Calculations on intermetallic BaHfNi<sub>4</sub>Al<sub>6</sub> (P6/mmm) (-3% uniaxial strain along [1-100]) with GGA-PBEsol yield a volume of 16 Å³ per atom.

Calculations on Al2AgCu (P-6m2) with GGA-PBEsol yield a mean ρ<sub>0</sub> × λ over crystal directions of 10.03 10⁻¹⁶ Ω m², a basal-plane resistivity scaling figure of merit (ρ<sub>0λ</sub>) of 9.515 10⁻¹⁶ Ω m², a c-axis resistivity–mean free path product of 11.24 10⁻¹⁶ Ω m², a Poisson's ratio (Hill) of 0.356, a speed of sound (longitudinal, polycrystalline) of 5.005 km/s and a polycrystalline transverse sound velocity of 2.364 km/s.

Calculations on ScNbGa2 (Pmm2) with PET-OMAD-S (machine-learned potential) yield a volume of 18 Å³ per atom.

Calculations on ordered Hf<sub>0.5</sub>Zr<sub>0.5</sub>Cl<sub>3</sub> (P312) (at 1.5 GPa) with LDA yield a mean density of states in a window of roughly ±0.2 eV centred on E<sub>F</sub> of 0.659 states/eV per atom.

With PBE+U, we obtain for Mg<sub>2</sub>Nb<sub>2</sub>VO<sub>8</sub> (magnesium niobium vanadium oxide) (C2/c) a volume of 12 Å³ per atom.

Calculations on Pb<sub>2</sub>PdHgO<sub>4</sub> (lead palladium mercury oxide) (P4/mmm) with SevenNet-0 (machine-learned potential) yield a ΔH<sub>f</sub> of -0.6 eV atom⁻¹.

Calculations on HfZrNbN3 (P-3m1) (-2% uniaxial strain along [11-20]) with GGA-PBE yield a volume of 11 Å³ per atom.

Calculations on antiperovskite Ca3NBi (Pm-3m) with GGA-PBE (remark: without LO-TO splitting) yield a maximum zone-center phonon frequency (no LO-TO splitting) of 286 cm⁻¹.

Calculations on intermetallic Nb<sub>3</sub>Mo<sub>3</sub>Al<sub>2</sub> (Pmm2) with r²SCAN yield a lattice parameter a of 5.060 angstrom, a unit-cell parameter b of 5.069 angstrom, a lattice constant c of 5.054 angstrom, a density of 7.950 g cm⁻³ and an average nearest-neighbor distance ⟨d<sub>NN</sub>⟩ of 2.587 angstrom.

Calculations on Ge2Sb4SeTe7 (Cm) (-2.4% uniaxial strain along [010], other dimensions held) with rVV10 yield a strain energy of 4.509 meV/atom and a uniaxial stress (tension positive) of -1.925 GPa.

With GGA-PBE, we obtain for Ge2SiC (P-4m2) (-1% biaxial strain in the (001) plane) a volume of 17 Å³ per atom.

Calculations on antifluorite dirubidium sulfide with LAK yield a volume of 39 Å³ per atom. In experiments on it, the volume is 37.31 Å³/atom (diffraction).

With PBE+U, we obtain for TiVO4 (Pmn21) (+2.25% shear strain between [001] and [100]) a magnetic moment of 0.2 Bohr magnetons per atom.

With MACE-MPA-0 (machine-learned potential), we obtain for Hf<sub>5</sub>ZrN<sub>6</sub> (hafnium zirconium nitride) (P-6m2) (-3.6% biaxial strain in the (11-20) plane, other dimensions held) a strain energy of 69.03 meV/atom and a mean in-plane stress (negative in compression) of -28.69 GPa.

With PET-MAD-S 1.6 (machine-learned potential), we obtain for ordered Mg<sub>0.625</sub>Cd<sub>0.375</sub>Se (P222) a volume of 27 Å³ per atom.

With AM05, we obtain for RbCuAlN<sub>2</sub> (rubidium copper aluminum nitride) (P-4m2) (-0.5% biaxial strain in the (001) plane) a mean density of states in a window of roughly ±0.2 eV centred on E<sub>F</sub> of 0.560 states/eV per atom, a spin polarisation near the Fermi level of 22.35 % and a max. atomic spin moment m<sub>s</sub> of 0.242 μ_B.

With revPBE, we obtain for ScAu2 (I4/mmm) a ΔH<sub>f</sub> of -0.8 eV atom⁻¹. In the lab, ScAu2 (I4/mmm) shows a formation enthalpy of -250.2 kJ/mol (high-temperature direct synthesis calorimetry).

Calculations on ordered PtGe<sub>0.25</sub>Si<sub>0.75</sub> (Pmc2<sub>1</sub>) with GGA-PBEsol yield a ΔH<sub>f</sub> of -0.7 eV atom⁻¹.

Calculations on tiemannite (mercury(II) selenide) (-2.4% biaxial strain in the (111) plane) with PBEsol+D3(BJ)-ATM (remark: without LO-TO splitting) yield a maximum zone-center phonon frequency (no LO-TO splitting) of 146 cm⁻¹. When unstrained HgSe (F-43m) is measured, the highest zone-centre phonon is 133 cm⁻¹ (90 K, Raman scattering).

With r²SCAN, we obtain for RbCuSe (rubidium copper selenide) (F-43m) a density of 4.333 g cm⁻³, an average nearest-neighbor distance ⟨d<sub>NN</sub>⟩ of 3.050 angstrom, a lattice parameter a of 7.044 angstrom and a Cu-site bond length averaged over the 4 nearest neighbours of 3.050 angstrom.

Calculations on Nb2C (P-3m1) (at 6 GPa) with GGA-PBE yield a lattice parameter a of 3.111 angstrom, a lattice constant c of 4.945 angstrom, a density of 7.924 g cm⁻³, an average nearest-neighbor distance ⟨d<sub>NN</sub>⟩ of 2.184 angstrom, a shortest Nb–X distance (X in the first shell) of 2.184 angstrom and a longest center-to-vertex distance in the Nb coordination polyhedron of 2.184 angstrom. In experiments on Nb2C (Mo2C type, P-3m1) at ambient pressure, the density is 7.85 g/cm³ (x-ray). In experiments on Nb2C (Mo2C type, pseudohexagonal, P-3m1) at ambient pressure, a = 3.128, c = 4.974 Å.

Calculations on ordered WS<sub>0.25</sub>Se<sub>1.75</sub> (P3m1) (-3% uniaxial strain along [11-20]) with GFN1-xTB (tight binding) yield a theoretical minimum direct energy gap of 1.589 eV.

Calculations on Hf<sub>3</sub>ZrSe<sub>5</sub>Te<sub>3</sub> (Pm) (-4.5% biaxial strain in the (001) plane) with HSE06 yield a theoretical E<sub>gap</sub> of 0.0 eV.

With PET-OMat-S (machine-learned potential), we obtain for ordered ZnSe<sub>0.5</sub>Te<sub>0.5</sub> (P3m1) a modulus of rigidity (Hill average) of 22.56 GPa, a VRH-averaged elastic modulus E of 58.28 GPa, a C11 of 79.08 GPa, a C12 of 35.62 GPa, a C13 of 23.85 GPa and a C33 of 94.56 GPa.

With GGA-PBEsol, we obtain for TiVCSi (R3m) (on the lattice of ZrVCSi) a mean density of states in a window of roughly ±0.2 eV centred on E<sub>F</sub> of 0.935 states/eV per atom and a mean Fermi speed of 2.498 10⁵ m/s.

Calculations on YSc<sub>2</sub>Al<sub>2</sub>N<sub>5</sub> (yttrium scandium aluminum nitride) (R3m) (-2% biaxial strain in the (0001) plane) with LDA yield a theoretical E<sub>gap</sub> of 0.0 eV.

Calculations on Pb<sub>2</sub>ZrSnO<sub>6</sub> (lead zirconium tin oxide) (P4/mmm) with SevenNet-l3i5 (machine-learned potential) yield a bulk modulus K of 150 GPa.

Calculations on Co3PtSi4 (R3) with GFN1-xTB (tight binding) yield a C44 of 57.71 GPa.

Calculations on Mg<sub>14</sub>CdSb (magnesium cadmium antimonide) (P-6m2) with MACE-MPA-0 (machine-learned potential) yield a ΔH<sub>f</sub> of 0.0 eV atom⁻¹.

Calculations on a sheet of InCl3 (on the lattice of InBr3) with rSCAN yield a conduction band minimum below the vacuum level of 4.7 eV.

With GGA-PBEsol, we obtain for TiCO<sub>4</sub> (Cmmm) a density of 4.225 g cm⁻³, an average nearest-neighbor distance ⟨d<sub>NN</sub>⟩ of 1.714 angstrom, a lattice parameter a of 6.120 angstrom, a unit-cell parameter b of 6.171 angstrom, a lattice constant c of 2.578 angstrom and a C-site bond length averaged over the 6 nearest neighbours of 1.679 angstrom.

Calculations on Cd<sub>3</sub>BeS<sub>2</sub>Se<sub>2</sub> (Cmm2) with PBEsol+SOC yield an electron effective mass m* of 0.14 m0.